Simulation summary

[r²SCAN] 8H-carborundum: lowest optical phonon at the zone centre (negative if imaginary) = 115.2 cm⁻¹, mean lattice thermal conductivity at 300 K = 351.4 W/(m K), lattice thermal conductivity across the c axis at 300 K = 393.1 W/(m K), lattice thermal conductivity along the c axis at 300 K = 267.9 W/(m K), mean lattice thermal conductivity at 300 K with a single isotope of each element = 397.4 W/(m K); vs experiment: SiC (4H, P63mc): thermal conductivity 345 W/(m K) (single crystal, along c, 300 K, semi-insulating); SiC (6H, P63mc): thermal conductivity 4.9 W/(cm K) (in the basal plane, 298 K); SiC (phase not stated): thermal conductivity 4.9 W/(cm K) (approximate)
[r²SCANh] PbCdSe2 (R-3m), -1% uniaxial strain along [0001]: theoretical smallest direct gap = 1.483 eV
[optB88-vdW] Ba2Pd2SiGe5 (Amm2): density of states within about 0.2 eV of the Fermi level = 0.384 states/eV per atom
[PBEsol] calcium disulphide (I4/mcm) (remark: without LO-TO splitting): top optical phonon = 482 cm-1
[PBEsol] LiSrAs (P-6m2): volume = 23.5 Å³/atom; vs experiment: LiSrAs (Pnma): volume 23.13 Å³/atom (295 K, diffraction)
[PBEsol] ordered Si₀.₅Ge₀.₅ (Imm2), (001) biaxial strain, ε∥ = -2.4%, ε⊥ = 0: energy relative to the unstrained cell = 15.44 meV/atom, mean in-plane stress, positive in tension = -4.818 GPa
[r²SCANh] AlIn₃N₂PAs (P1): energy of mixing from In4N2PAs and Al4N2PAs in the I-4 structure = -7.423 meV/atom
[r²SCAN] ordered Si₀.₅Ge₀.₂₅Sn₀.₂₅ (P3m1), -1% (10-10) biaxial strain: density of states within about 0.2 eV of the Fermi level = 0.078 states/eV per atom, energy relative to the unstrained cell = 2.543 meV/atom, mean in-plane stress, positive in tension = -1.684 GPa
[PBEsol] Cu3Cd (Pm-3m): volume = 13.3 Å³/atom
[HSE06] Cu₂AlBSe₄ (I-4): theoretical band gap = 2.64 eV
[MACE-MPA-0 (machine-learned potential)] Al5P4Sb (Cm), on the lattice of Ga5P4Sb: lowest optical phonon at the zone centre (negative if imaginary) = 80.17 cm⁻¹
[PBEsol] BaHfP₂ (R-3m): energy of formation = -1.16 eV/atom
[r²SCAN] Zr3Ti3Ge2As (P-62m), +2% biaxial strain in the (0001) plane, other dimensions held: mean distance to the nearest neighbour = 2.725 Å, shortest distance from Ge to its first shell of neighbours = 2.748 Å, longest distance from Ge to its first shell of neighbours = 2.883 Å
[PBEsol] ordered Pd₅Zn₀.₅Hg₀.₅ (C2/m): energy of formation = -0.17 eV/atom
[SevenNet-l3i5 (machine-learned potential)] K₂ZnGeO₄ (I-4): shear modulus (Hill average) = 23.27 GPa, Young's modulus (Hill average) = 61.48 GPa, elastic constant C11 = 122.0 GPa, elastic constant C12 = 36.71 GPa, elastic constant C13 = 48.47 GPa, elastic constant C33 = 52.35 GPa
[M06-SX] Na₂AcYS₄ (P2/m): theoretical smallest direct gap = 3.726 eV
[r²SCAN] CsRbHgO₂ (I4mm): energy of formation = -1.15 eV/atom
[HSE06] NbVBr₆ (I4/mmm): largest spin moment on one atom = 2.685 μB
[SevenNet-0 (machine-learned potential)] NiCu2In4 (R-3m), on the lattice of NiAu2In4 (remark: without LO-TO splitting): top optical phonon = 177 cm-1
[LDA (VWN)] Ti₃RuPd₄ (P4/mmm): density of states within about 0.2 eV of the Fermi level = 0.573 states/eV per atom
[PBEsol] Hg₃PI₃ (Pm): transverse speed of sound in a polycrystal = 0.955 km/s, elastic Debye temperature = 97.54 K
[MACE-MPA-0 (machine-learned potential)] Ta3C2S (P63/mmc) (remark: without LO-TO splitting): top optical phonon = 555 cm-1
[optB88-vdW] MgCuAl (Imma), at 5 GPa: density of states within about 0.2 eV of the Fermi level = 0.227 states/eV per atom
[TM] CaZn₅Te₆ (P-31m) (remark: doubtful: the cell and its end members may not have kept one structure): energy of mixing from CaTe and ZnTe in the P63/mmc structure = 51.19 meV/atom
[HSE06] ScIrAg6 (Fm-3m), on the lattice of ScIrRh6 (remark: doubtful): density of states within about 0.2 eV of the Fermi level = 0.345 states/eV per atom
[PBEsol] PbGe₄SSe₄ (R3m) (remark: without LO-TO splitting): top optical phonon = 223 cm-1
[PBEsol] MoPd₄ (R-3m), +0.75% (0001) biaxial strain (remark: without LO-TO splitting): top optical phonon = 246 cm-1
[M06-SX] LaPtI (P-3m1), +2.25% (0001) biaxial strain: theoretical band gap = 1.24 eV
[MACE-MPA-0 (machine-learned potential)] NiAuSn (I4/mmm): volume = 17.8 Å³/atom
[PET-OMat-S (machine-learned potential)] RbKHgP (P6₃mc): lowest optical phonon at the zone centre (negative if imaginary) = 30.69 cm⁻¹
[SevenNet-l3i5 (machine-learned potential)] SrCaAuGa (R3m) (remark: without LO-TO splitting): top optical phonon = 169 cm-1
[PBEsol] TlCdInI2Br4 (C2): theoretical smallest direct gap = 1.928 eV